{"compound": "Al4 Ni1 Pt3", "space_group": "R3, no. 146", "system": "biaxially strained by -1.2% in the (0001) plane", "method": "DFT-PBEsol", "remark": "doubtful", "density of states within about 0.2 eV of the Fermi level [states/eV per atom]": 0.186}
{"compound": "C2 Hf1 W1", "space_group": "Pmm2, no. 25", "method": "DFT-r2SCAN", "density of states within about 0.2 eV of the Fermi level [states/eV per atom]": 0.669, "mean Fermi velocity [10⁵ m/s]": 3.168}
{"compound": "Mo1 Te4 Ti1", "system": "two-dimensional (2D) nanosheet, uniaxial strain εxx = +2%, x ∥ shortest lattice vector", "method": "DFT (LDA)", "density of states within about 0.2 eV of the Fermi level [states/eV per atom]": 0.747}
{"compound": "scandium monochloride", "space_group": "R-3m, no. 166", "method": "PBE+D3(BJ)", "density of states within about 0.2 eV of the Fermi level [states/eV per atom]": 1.741, "mean Fermi velocity [10⁵ m/s]": 0.926, "Drude plasma energy (mean over directions) [eV]": 1.671, "Drude plasma energy (in the basal plane) [eV]": 1.956, "Drude plasma energy (along c) [eV]": 0.849, "resistivity times mean free path, ρλ (mean over directions) [10⁻¹⁶ Ω m²]": 19.96}
{"compound": "alpha-Sr2VO4", "space_group": "I4/mmm, no. 139", "system": "biaxially strained by +0.75% in the (110) plane", "method": "SCAN", "density of states within about 0.2 eV of the Fermi level [states/eV per atom]": 0.279, "spin polarisation near the Fermi level [%]": 98.20, "largest spin moment on one atom [μB]": 0.994}
{"compound": "S1 Se3 Ti1 W1", "space_group": "P3m1, no. 156", "method": "DFT-PBE", "density of states within about 0.2 eV of the Fermi level [states/eV per atom]": 0.198}
{"compound": "Ag1 Co1 Cu1 Sn1", "space_group": "Pmm2, no. 25", "system": "applied [010]–[100] shear of +1.5%", "method": "DFT-PBEsol", "density of states within about 0.2 eV of the Fermi level [states/eV per atom]": 0.465, "energy relative to the unstrained cell [meV/atom]": 0.649, "shear stress [GPa]": 0.916}
{"compound": "Bi3 In1 Te3", "space_group": "R3m, no. 160", "method": "PBE+D3(BJ)", "remark": "doubtful: the average over energy may be far from the value at the Fermi level itself, and can even change the other way", "density of states within about 0.2 eV of the Fermi level [states/eV per atom]": 0.521}
{"compound": "PdAuSn6Bi2", "space_group": "P2", "system": "-2.4% biaxial strain in the (100) plane", "method": "rev-vdW-DF2", "remark": "doubtful", "density of states within about 0.2 eV of the Fermi level [states/eV per atom]": 0.404}
{"compound": "FeB", "space_group": "Pnma", "system": "+2% biaxial strain in the (010) plane", "method": "DFT-PBEsol", "density of states within about 0.2 eV of the Fermi level [states/eV per atom]": 0.782, "spin polarisation near the Fermi level [%]": -72.85, "largest spin moment on one atom [μB]": 1.220, "mean in-plane stress, positive in tension [GPa]": 8.022, "observed": "unstrained FeB (Pnma): ordered moment 1.1 μB (for Fe, 4 K, magnetisation)"}
{"compound": "SrInVO4", "space_group": "I4mm", "method": "DFT-PBEsol", "density of states within about 0.2 eV of the Fermi level [states/eV per atom]": 0.266}
{"compound": "Ca1 Fe2 Hf1 O6", "space_group": "R32, no. 155", "method": "DFT-PBE", "density of states within about 0.2 eV of the Fermi level [states/eV per atom]": 0.459, "spin polarisation near the Fermi level [%]": -75.90, "largest spin moment on one atom [μB]": 2.587}
{"compound": "Ir3 Pt1 Si4", "space_group": "P4mm, no. 99", "method": "DFT-r2SCAN", "density of states within about 0.2 eV of the Fermi level [states/eV per atom]": 0.512}
{"compound": "Ge1 Mg2 S4 Zn1", "space_group": "P4mm, no. 99", "system": "applied [100]–[001] shear of +1.5%", "method": "DFT-PBEsol", "density of states within about 0.2 eV of the Fermi level [states/eV per atom]": 0.050, "energy relative to the unstrained cell [meV/atom]": 0.527, "shear stress [GPa]": 0.646}
{"compound": "AuBiO2", "space_group": "P4mm", "method": "PBE+D3(BJ)", "remark": "doubtful", "density of states within about 0.2 eV of the Fermi level [states/eV per atom]": 0.152}
{"compound": "Co2 Ru1 Si4 Ti1", "space_group": "R-3m, no. 166", "system": "keeping the RuCo2NiSi4 lattice", "method": "DFT-PBEsol", "density of states within about 0.2 eV of the Fermi level [states/eV per atom]": 0.662}
{"compound": "Al2 Cu1 Ni1", "space_group": "P-6m2, no. 187", "system": "keeping the AgCuAl2 lattice", "method": "RPBE", "density of states within about 0.2 eV of the Fermi level [states/eV per atom]": 0.448}
{"compound": "Al1 Ru2 Ta1", "space_group": "P4/mmm, no. 123", "system": "applied [100]–[001] shear of +1.8%", "method": "DFT (LDA)", "density of states within about 0.2 eV of the Fermi level [states/eV per atom]": 0.232, "mean Fermi velocity [10⁵ m/s]": 5.063, "energy relative to the unstrained cell [meV/atom]": 1.725, "shear stress [GPa]": 2.151}
{"compound": "TaMoS4", "space_group": "P-6m2", "method": "PBE+D3(BJ)", "density of states within about 0.2 eV of the Fermi level [states/eV per atom]": 0.388, "shear modulus (Hill average) [GPa]": 36.39, "Young's modulus (Hill average) [GPa]": 90.89, "elastic constant C11 [GPa]": 211.9, "elastic constant C12 [GPa]": 62.08, "elastic constant C13 [GPa]": 8.52}
{"compound": "Co1 Ti1 Zn2", "space_group": "Fm-3m, no. 225", "system": "keeping the TiPdZn2 lattice", "method": "DFT-r2SCAN", "density of states within about 0.2 eV of the Fermi level [states/eV per atom]": 0.817, "mean Fermi velocity [10⁵ m/s]": 2.649, "spin polarisation near the Fermi level [%]": -51.81, "largest spin moment on one atom [μB]": 1.711}
{"compound": "Pd1 Si1 W1", "space_group": "I4mm, no. 107", "system": "keeping the WGeSi lattice", "method": "revPBE", "density of states within about 0.2 eV of the Fermi level [states/eV per atom]": 0.874, "mean Fermi velocity [10⁵ m/s]": 4.165}
{"compound": "zinc silicon nitride", "space_group": "P-6m2, no. 187", "method": "PBE+D3(BJ)", "density of states within about 0.2 eV of the Fermi level [states/eV per atom]": 0.273, "mean Fermi velocity [10⁵ m/s]": 5.127}
{"compound": "NaCl-type zinc telluride", "method": "DFT-PBE", "density of states within about 0.2 eV of the Fermi level [states/eV per atom]": 0.510, "mean Fermi velocity [10⁵ m/s]": 6.182}
{"compound": "C2 Cd1 Cu1 O6", "space_group": "R-3, no. 148", "method": "DFT-PBE", "density of states within about 0.2 eV of the Fermi level [states/eV per atom]": 0.495, "spin polarisation near the Fermi level [%]": -99.88, "largest spin moment on one atom [μB]": 0.613}